## Br1 C1 N1 (Imm2)
r2SCAN+D3(BJ) results
effective mass of electrons: 0.76 mₑ

## anti-CdI2-type Ti2O (P-3m1)
WC results
electronic density of states near the Fermi level (within about 0.2 eV): 0.354 states/eV per atom
⟨vF⟩: 3.851 10⁵ m/s

## Mo1 S8 Ti1 Zr2 (P-3m1)
rev-vdW-DF2 results
heat of formation: -1.35 eV/atom

## Bi3 Cu2 Ge2 P1 (C2), in the Cu2Sn2PBi3 lattice
SOGGA results
computed energy band gap: 0.00 eV

## Te2 V1 (P6_3mc), biaxially strained by +1.5% in the (0001) plane
rev-vdW-DF2 results
relative change in the (0001) interplanar spacing: -2.079 %

## C22H12S2 (P1)
DFT (LDA) results
computed energy band gap: 1.12 eV

## 4H-GaSe
PET-OMat-S+D3(BJ) (machine-learned potential) results
B0: 31 GPa
observed: GaSe (P-6m2): bulk modulus 35.5 GPa (synchrotron X-ray diffraction in a diamond anvil cell)

## Al1 Mn2 S8 V3 (R-3m), in the Mn2Cr3AlS8 lattice
hybrid DFT (HSE06) results
largest atomic spin magnetic moment: 4.387 μ_B

## Pt4 Sc5 Sn1 (P4/mmm), +1.6% axial strain in the [100] direction
MACE-MPA-0 (machine-learned potential) results
strain energy Es: 0.873 meV per atom
axial stress under uniaxial loading (tensile positive): 0.944 GPa

## Au1 Co1 Fe1 V1 (Pmmm)
DFT-PBEsol results
remark: doubtful
atomic volume: 12.5 Å3/atom

## ordered In0.8Al0.2P0.2As0.8 (Imm2)
PET-OMAD-S (machine-learned potential) results
remark: without LO-TO splitting
top zone-centre optical mode: 364 cm-1

## C4 Hf5 Mo1 N2 (C2/m)
PET-OMat-S (machine-learned potential) results
heat of formation: -1.16 eV/atom